Simulation summary

trirutile magnesium antimonate by HSE → calculated VBM–CBM gap 3.20 eV [experiment: optical gap = 4.3 eV (powder, optical)]
rocksalt potassium bromide by HSE → calculated VBM–CBM gap 5.68 eV [experiment: optical gap = 6.7 eV (lowest absorption peak)]
FeLaO5Si (space group #15) by r²SCAN+U → calculated VBM–CBM gap 2.41 eV
lithium orthotitanate (space group #63) by HSE → calculated VBM–CBM gap 6.56 eV
BaO6Pa2 (space group #155) by HSE → calculated VBM–CBM gap 4.97 eV
F12Fe3Li2Ni (space group #3) by r²SCAN+U → calculated VBM–CBM gap 0.78 eV
Na3O3RbSn (space group #4) by r²SCAN → calculated VBM–CBM gap 2.26 eV
CsK2O2Rb (space group #31) by HSE → calculated VBM–CBM gap 3.58 eV
L21 Co2NbSn by r²SCAN+rVV10 → calculated VBM–CBM gap 0.00 eV
F8PdSn (space group #44) by HSE → calculated VBM–CBM gap 2.92 eV
Cs2S4SiZn (space group #5) by HSE → calculated VBM–CBM gap 4.41 eV
MnNiSe2 (space group #51) by r²SCAN → calculated VBM–CBM gap 0.23 eV
dipotassium dicarbonate (space group #1) by HSE → calculated VBM–CBM gap 6.91 eV
AlAs4Ge2Na (space group #82) by HSE → calculated VBM–CBM gap 0.82 eV
CdNaP (space group #216) by r²SCAN → calculated VBM–CBM gap 0.54 eV
AgAu2Cs3Sb2 (space group #12) by HSE → calculated VBM–CBM gap 1.72 eV
Cs2O11P4 (space group #5) by an optimally tuned hybrid with spin-orbit coupling → calculated VBM–CBM gap 9.37 eV
SrRu2Si2 (space group I4/mmm), no spin by r²SCAN → calculated VBM–CBM gap 0.00 eV
calcite calcium carbonate (space group #167) by HSE → calculated VBM–CBM gap 7.13 eV
Cd3SiO5 (space group P4/nmm) by HSE → calculated VBM–CBM gap 2.52 eV
O11U4 (space group #65) by r²SCAN+U → calculated VBM–CBM gap 1.20 eV
AuBrCs2 (space group #123) by HSE → calculated VBM–CBM gap 2.67 eV
SrAgSb (space group P-6m2) by HSE → calculated VBM–CBM gap 0.00 eV
BiF4K (space group #141) by HSE → calculated VBM–CBM gap 5.97 eV
lithium fluoride (space group #194) by HSE → calculated VBM–CBM gap 11.39 eV [experiment: LiF (Fm-3m): band gap = 13.7 eV (single crystal, optical absorption)]
Rb2LiCuCl4 (space group Fddd) by GGA-PBE → calculated VBM–CBM gap 2.36 eV
BaGa2GeSe6 (space group P1), start: r²SCAN by GW (G0W0 from r²SCAN) → calculated VBM–CBM gap 3.21 eV [experiment: BaGa2GeSe6 (trigonal, R3): band gap = 2.22 eV]
As2MnRuSr (space group #129) by r²SCAN → calculated VBM–CBM gap 0.00 eV
AlNi2Zn (space group #225) by r²SCAN → calculated VBM–CBM gap 0.00 eV
FGaO (space group #59) by HSE → calculated VBM–CBM gap 5.08 eV
Ba2La2MnO12W2 (space group #166) by r²SCAN+U → calculated VBM–CBM gap 1.71 eV
Br6PbSn2 (space group #148) by HSE → calculated VBM–CBM gap 2.90 eV